DFT results

DFT-PBE gives AlLaSi (I4_1md) (+2.4% biaxial strain in the (001) plane) a calculated band gap of 0.00 eV.
revPBE gives GaAl3Sc2N6 (P4mm) a calculated band gap of 0.77 eV.
HSE06@PBE gives Ga3AlN4 (P3m1) (-2.25% uniaxial strain along [0001]) a calculated band gap of 3.54 eV. Experiment gives Al0.25Ga0.75N (alloy) an optical gap of 4.2 eV (film, nanostructure, 10 K, approximate absorption edge, waveguide layer in GaN quantum dot heterostructure, photoluminescence excitation).
DFT-r2SCAN predicts that NbO2 (P4_2/mnm) (on the lattice of VO2) has a calculated band gap of 0.00 eV. Experimentally, unstrained NbO2 (I41/a) has a band gap of 0.88 eV.
HSE06@PBE predicts that TaAgO3 (R-3c) has a calculated band gap of 3.75 eV.
RPBE predicts that NbIr2RuO8 (Imm2) (+4.5% shear strain between [100] and [010]) has a calculated band gap of 0.00 eV.
DFT-HSE06 predicts that MgGeN2 (P3m1) (+1% biaxial strain in the (0001) plane) has a calculated band gap of 1.32 eV. Experiment gives MgGeN2 (Pna21) a band gap of 4.28 eV (film, optical transmittance).
HSE06@PBE gives ordered Mg0.5Zn0.5O (P3m1) a calculated band gap of 3.70 eV. Measurements on Mg0.5Zn0.5O (alloy, P63mc) find a band gap of 4.5 eV (film).
r2SCAN+rVV10 gives GeS (Cmcm) a calculated band gap of 0.53 eV. When GeS (orthorhombic, Pnma) is measured, the band gap is 1.65 eV (direct).
DFT-PBE gives calcite-type InBO3 (-1% biaxial strain in the (0001) plane) a calculated band gap of 2.55 eV. As measured, unstrained InBO3 (calcite type, R-3c) has a band gap of 5.3 eV (powder).
WC predicts that IrNi2Cu2 (R-3m) has a calculated band gap of 0.00 eV.
DFT-r2SCAN predicts that AlB2N3 (Cmc21) has a calculated band gap of 4.98 eV.
GW (G0W0 from PBE) predicts that half-Heusler SnAuSc (+1.5% uniaxial strain along [001]) (remark: doubtful: the gap is so narrow that the bands may be crossed or inverted) has a calculated band gap of 0.08 eV.
DFT (LDA) gives pyrochlore Zr2Y2O7 (-2.4% biaxial strain in the (001) plane) a calculated band gap of 2.59 eV.
revPBE predicts that CuTi (P-6m2) (at 5 GPa) has a calculated band gap of 0.00 eV.
DFT-r2SCAN gives TaNbC2 (P-6m2) (P-6m2 order with 33% unlike pairs) a calculated band gap of 0.00 eV.